Calculated properties

Compound & Space group & System & Theory & Remark & Result & experiment \\
\hline
GaEu3O & #221 & +3% uniaxial strain along [111] & GGA-PBE & - & magnetic moment per atom 4.23 Bohr magnetons per atom & - \\
Ba2FeWO6 & Fm-3m & +2% biaxial strain in the (001) plane & GGA-PBE & - & magnetic moment per atom 0.40 Bohr magnetons per atom & - \\
WCrO4 & Cmmm & +1.5% uniaxial strain along [001] & LAK & - & magnetic moment per atom 0.00 Bohr magnetons per atom & - \\
ordered Sn0.75Si0.25O2 & #148 & -0.5% biaxial strain in the (0001) plane & GGA-PBEsol & - & lattice strain Δd/d_0 of the (0001) planes 0.262 % & - \\
tetragonal potassium hexabromostannate & #128 & +2% uniaxial strain along [100], other dimensions held & MACE-MPA-0 (machine-learned potential) & - & strain energy 0.509 meV/atom; uniaxial stress (tension positive) 0.216 GPa & - \\
Mo2SSe2Te & P3m1 & P3m1 order with 4% unlike pairs & GGA-PBE & doubtful: it includes the strain energy of another functional's geometry & energy per atom referenced to the P3m1-ordered phase with 31% unlike pairs -2.534 meV/atom & - \\
InB3Sb4 & #215 & - & RPBE+D3 & doubtful & VRH shear modulus G 46.76 GPa; E_VRH 116.2 GPa; c11 124.0 GPa; c12 50.54 GPa; c44 54.93 GPa; ν_VRH 0.242 & - \\
Pd2AuIn & Fm-3m & - & PET-MAD-S 1.6 (machine-learned potential) & - & volume per atom 16.7 A^3/atom & - \\
VAlCd4O8 & #10 & - & GGA-PBE & - & average first-shell bond length around the Cd site 2.331 Å & - \\
YRbS2 & #166 & -1% biaxial strain in the (11-20) plane & GGA-PBEsol & - & theoretical band gap E_g 2.19 eV & YRbS2 (R-3m): band gap 4.04 eV (doped, band edge in photoluminescence excitation) \\
Al3GaY2N6 & #8 & - & DFT-LDA & - & electron band mass 0.26 m_e & - \\
Zr2SrBaO6 & #123 & +1.5% biaxial strain in the (001) plane & GGA-PBE & - & theoretical band gap E_g 3.16 eV & - \\
NiV2O6 & C2/m & - & GGA-PBEsol & doubtful & theoretical band gap E_g 0.44 eV & - \\
Mg2STe & P3m1 & +2% biaxial strain in the (11-20) plane & PBE+D3(BJ) & without LO-TO splitting & top zone-centre optical mode 342 cm^-1 & - \\
BiPtLu & #131 & - & GGA-PBEsol & - & heat of formation -0.72 eV/atom & - \\
vacancy-ordered double perovskite rubidium hexachlorostannate & #225 & - & MACE-MPA-0 (machine-learned potential) & - & volume per atom 31.5 A^3/atom & volume 28.94 Å³/atom (diffraction) \\
In6AsSb5 & #8 & - & r²SCAN & - & heat of formation -0.26 eV/atom & - \\
AlGaNiRu & #99 & -3% biaxial strain in the (001) plane, other dimensions held & DFT-LDA & - & electronic DOS in a window of about ±0.2 eV centered on the Fermi energy 0.332 states/eV per atom; mean Fermi velocity ⟨v_F⟩ 5.617 10⁵ m/s; strain energy 36.18 meV/atom; mean in-plane normal stress in the tension-positive convention -16.52 GPa & - \\
GeC & Pm & - & PBEsol+SOC & - & theoretical band gap E_g 0.00 eV & - \\
In3PAs2 & #119 & - & GFN1-xTB (tight binding) & without LO-TO splitting & top zone-centre optical mode 331 cm^-1 & - \\
GaIn2YO6 & #146 & +1% uniaxial strain along [1-100] & GGA-PBE & - & a 5.533 Å; lattice parameter c 14.52 Å; theoretical density 6.313 g/cm³; avg. NN distance r_NN 2.083 Å; distance from gallium to the closest atom in its first coordination shell 1.974 Å; longest Ga–neighbour distance in the first coordination sphere 2.154 Å & - \\
La2CsCAs & #99 & - & GGA-PBE & - & volume per atom 38.6 A^3/atom & - \\
t-selenium & - & - & SevenNet-l3i5 (machine-learned potential) & doubtful: it relaxed to a cell whose proportions differ from the given one's by over 8% & bulk elastic modulus 4 GPa & bulk modulus 9.1 GPa (hexagonal, 298 K) \\
NbWSe2Te2 & #187 & - & rev-vdW-DF2 & - & heat of formation -0.47 eV/atom & - \\